Calculated properties

1. AlLaAs2O6 (space group R-3, #148): PBEsol E_f -2.23 eV atom⁻¹
2. ZnV2O4 (space group I41/amd), at 6 GPa: PBEsol volume 10.0 Å³/atom; vs measured: ZnV2O4 (Fd-3m) at ambient pressure: volume = 10.62 Å³/atom (diffraction)
3. Ba2Zr2N5 (space group P4/mmm), on the lattice of Ba2Zr2O5: SevenNet-0 (machine-learned potential) single-crystal elastic constant C44 47.32 GPa, VRH Poisson's ratio 0.362, longitudinal sound velocity vl (polycrystalline) 5.299 km s⁻¹, speed of sound (shear waves, polycrystal) 2.461 km s⁻¹, θD^el 321.2 K
4. C18H16Cl2N4O2S2 (space group P-1, #2): MGGAC (remark: doubtful) average electron effective mass 2.94 mₑ
5. C4H8N2O4 (space group C2/m, #12): OFR2 (remark: doubtful) harmonic average of the effective mass of holes over crystal directions 5.713 mₑ
6. PICl6 (space group P-421m): r2SCAN-L (remark: doubtful: it includes the strain energy of another functional's geometry) E_f -0.63 eV atom⁻¹
7. In2S3 (space group R-3m): PBEsol calculated bandgap 0.95 eV; vs measured: In2S3 (I41/amd): band gap = 1.96 eV
8. Nb3TaC4 (space group Pm-3m, #221): LDA volume 10.9 Å³/atom
9. NiCoCr6 (space group P-6m2, #187): PET-OMat-S (machine-learned potential) (remark: without LO-TO splitting) maximum zone-center phonon frequency (no LO-TO splitting) 323 1/cm
10. Ca5B3O9F (space group Cm, #8), under +4.5% shear between [100] and [010]: HSEsol strong optical absorption onset E_onset at 10 μm⁻¹ 7.724 eV, reflectance at 589 nm 6.004 %, refractive index at 589 nm 1.649, optical constant k at λ = 589 nm 0.000, refractive index at 193 nm 1.881, optical constant k at λ = 193 nm 0.002
11. Sc2SnN3 (space group P-3m1): PBEsol volume 11.5 Å³/atom
12. C4HN5 (space group P21/c), +2.4% biaxial strain in the (010) plane, other dimensions held: rVV10 (remark: doubtful) harmonic average of the effective mass of holes over crystal directions 6.765 mₑ
13. Cd6S2SeTe3 (space group Cm, #8): AM05 E_f -0.45 eV atom⁻¹
14. Ge5SnS5Te (space group P3m1): PBEsol E_f -0.19 eV atom⁻¹
15. FeKO3 (space group Pm-3m, #221), using the KOsO3 cell parameters: PBEsol bulk modulus K 104 GPa
16. NbNa2CsSe4 (space group I-42m, #121): PET-MAD-S 1.6+D3(BJ) (machine-learned potential) lowest ω_opt(Γ) (< 0 if imaginary) 37.03 1/cm
17. C22H18O2 (space group P-1, #2), at a pressure of 1 GPa: HSE06+D3(BJ) calculated lowest direct band-gap energy E_dir 3.021 eV
18. Cu4ScGd (space group Pnnm, #58): PBEsol volume 16.2 Å³/atom
19. MgSr2AsPO8 (space group R3m, #160): MACE-MPA-0 (machine-learned potential) E_f -2.52 eV atom⁻¹
20. rhombohedral FeBiO3: r2SCAN (remark: doubtful) harmonic average of the effective mass of holes over crystal directions 1.426 mₑ
21. Sb2S3 (space group R-3c, #167): HSE06 calculated lowest direct band-gap energy E_dir 1.623 eV; vs measured: Sb2S3 (Pnma): smallest direct gap = 1.72 eV (single crystal, optical absorption)
22. SnCd3S3Te (space group Amm2, #38): HSE06 DOS near EF (about ±0.2 eV) 0.080 states/eV per atom
23. Ag2Cu5 (space group R-3m): SevenNet-l3i5 (machine-learned potential) lowest ω_opt(Γ) (< 0 if imaginary) 35.40 1/cm
24. MgNiGaO4 (space group Imma), +1% biaxial strain in the (100) plane: BEEF-vdW net magnetization 0.14 μB per atom
25. Ce2N2Cl5 (space group Cmmm, #65), at a pressure of 1 GPa: HSE06 calculated bandgap 0.00 eV
26. Sc2S2Se (space group Immm, #71), under +1.5% shear between [001] and [100]: SCAN+rVV10 average electron effective mass 0.47 mₑ
27. Pd3Mn (space group P6_3/mmc, #194): vdW-DF2 DOS near EF (about ±0.2 eV) 0.909 states/eV per atom, maximum site-projected spin moment 4.111 Bohr magnetons; vs measured: Pd3Mn (phase not stated): ordered moment = 4 μB (for Mn, neutron diffraction)
28. Ta3SBr7 (space group Cm, #8), uniaxially strained by -3% along [010]: LDA calculated bandgap 0.70 eV
29. SiSn (space group I-4, #82), under biaxial strain of -0.8% in the (001) plane: BEEF-vdW (remark: doubtful) average electron effective mass 0.13 mₑ
30. Pt2VTi3Si3 (space group P3m1, #156): PBEsol (remark: doubtful: the average over energy may be far from the value at the Fermi level itself, and can even change the other way) DOS near EF (about ±0.2 eV) 0.714 states/eV per atom
31. NpPd2Si2 (space group I4/mmm): HISS net magnetization 0.00 μB per atom
32. Al3In2Sc2N7 (space group Cm, #8): HSE06 calculated lowest direct band-gap energy E_dir 3.446 eV